Calculated properties

## wurtzite InN (space group P63mc)
PBEsol+D3 results
remark: doubtful
shear modulus (Hill average): 51.79 GPa
Young's modulus (Hill average): 138.5 GPa
elastic constant C11: 215.6 GPa
elastic constant C12: 115.4 GPa
elastic constant C13: 94.70 GPa
elastic constant C33: 235.1 GPa
lab value: C12 104 GPa (298 K); InN (P63mc): C11 225 GPa (film, grazing-incidence inelastic x-ray scattering), C13 108 GPa (film, grazing-incidence inelastic x-ray scattering), C33 265 GPa (film, grazing-incidence inelastic x-ray scattering)

## Ba2RuNbO6 (space group P4/mmm, tetragonal)
MACE-MPA-0 (machine-learned potential) results
shear modulus (Hill average): 70.68 GPa
Young's modulus (Hill average): 184.1 GPa
elastic constant C11: 256.1 GPa
elastic constant C12: 105.0 GPa
elastic constant C13: 113.8 GPa
elastic constant C33: 220.3 GPa

## Y3Sc2InN6 (space group Cm)
SevenNet-l3i5 (machine-learned potential) results
shear modulus (Hill average): 98.72 GPa
Young's modulus (Hill average): 246.7 GPa

## NaLiV2O4 (space group P-3m1, trigonal)
PET-MAD-S 1.6 (machine-learned potential) results
shear modulus (Hill average): 116.8 GPa
Young's modulus (Hill average): 284.4 GPa
elastic constant C11: 402.7 GPa
elastic constant C12: 128.4 GPa
elastic constant C13: 44.67 GPa
elastic constant C33: 301.8 GPa

## WV3As4 (space group P-3m1)
PET-MAD-S 1.6 (machine-learned potential) results
shear modulus (Hill average): 102.9 GPa
Young's modulus (Hill average): 254.7 GPa
elastic constant C11: 233.7 GPa
elastic constant C12: 92.78 GPa
elastic constant C13: 126.0 GPa
elastic constant C33: 331.9 GPa

## 2H-WSe2
rev-vdW-DF2 results
shear modulus (Hill average): 37.75 GPa
Young's modulus (Hill average): 90.71 GPa
elastic constant C11: 191.6 GPa
elastic constant C12: 38.10 GPa
elastic constant C13: 11.50 GPa
lab value: WSe2 (P63/mmc): Young's modulus 258.6 GPa (monolayer)

## PbSi2C3 (space group P63mc)
PBEsol results
shear modulus (Hill average): 115.7 GPa
Young's modulus (Hill average): 282.0 GPa
elastic constant C11: 337.4 GPa
elastic constant C12: 90.37 GPa
elastic constant C13: 57.70 GPa

## CdIn2Se2Te2 (space group Aem2, orthorhombic)
MACE-MPA-0 (machine-learned potential) results
shear modulus (Hill average): 12.77 GPa
Young's modulus (Hill average): 32.72 GPa
highest zone-centre vibration of the computed cell: 192.8 cm⁻¹
energy relative to the C2 order: 9.309 meV/atom
Poisson's ratio (Hill average): 0.281
longitudinal speed of sound in a polycrystal: 2.820 km/s

## Hf3Si3N8 (space group C2)
MACE-MPA-0 (machine-learned potential) results
shear modulus (Hill average): 55.85 GPa
Young's modulus (Hill average): 150.7 GPa
Poisson's ratio (Hill average): 0.349
longitudinal speed of sound in a polycrystal: 5.729 km/s
transverse speed of sound in a polycrystal: 2.756 km/s
elastic Debye temperature: 405.1 K

## zinc-blende CdS (space group F-43m)
PBE results
shear modulus (Hill average): 16.38 GPa
Young's modulus (Hill average): 44.63 GPa
elastic constant C44: 23.58 GPa
lab value: CdS (hexagonal, P63mc): shear modulus 15 GPa (293 K, polycrystal average from single-crystal data), Young's modulus 42 GPa (293 K, polycrystal average from single-crystal data)

## ferroelectric LiTaO3 (space group R3c)
r2SCAN results
shear modulus (Hill average): 92.97 GPa
Young's modulus (Hill average): 226.4 GPa
elastic constant C11: 241.5 GPa
elastic constant C12: 53.35 GPa
elastic constant C13: 84.85 GPa
elastic constant C33: 285.3 GPa
lab value: shear modulus 92.02 GPa (trigonal, 298 K, Hill average of measured adiabatic single-crystal elastic constants), Young's modulus 200 GPa (approximate value), C11 237.8 GPa (trigonal, single crystal, 293 K, ultrasonic), C12 46.5 GPa (single crystal), C13 80 GPa (single crystal, 298 K, constant field), C33 276 GPa (298 K)

## Hf2Ti3VN6 (space group Cm, monoclinic)
PET-OMAD-S (machine-learned potential) results
shear modulus (Hill average): 149.8 GPa
Young's modulus (Hill average): 375.6 GPa
Poisson's ratio (Hill average): 0.253
longitudinal speed of sound in a polycrystal: 7.168 km/s
transverse speed of sound in a polycrystal: 4.119 km/s
elastic Debye temperature: 633.0 K

## HfMo3N4 (space group P2/m)
MACE-MPA-0 (machine-learned potential) results
shear modulus (Hill average): 160.7 GPa
Young's modulus (Hill average): 417.6 GPa

## AuCd3 (space group Pm-3m)
PET-OMAD-S (machine-learned potential) results
shear modulus (Hill average): 6.34 GPa
Young's modulus (Hill average): 18.51 GPa
elastic constant C11: 89.95 GPa
elastic constant C12: 69.29 GPa
elastic constant C44: 4.52 GPa
Poisson's ratio (Hill average): 0.460

## Ga4Te2SeS (space group P3m1)
LDA results
shear modulus (Hill average): 16.86 GPa
Young's modulus (Hill average): 42.91 GPa
elastic constant C11: 88.15 GPa
elastic constant C12: 26.65 GPa
elastic constant C13: 15.45 GPa

## alpha-GeSe (space group Pnma)
rVV10 results
shear modulus (Hill average): 14.58 GPa
Young's modulus (Hill average): 37.27 GPa
Poisson's ratio (Hill average): 0.278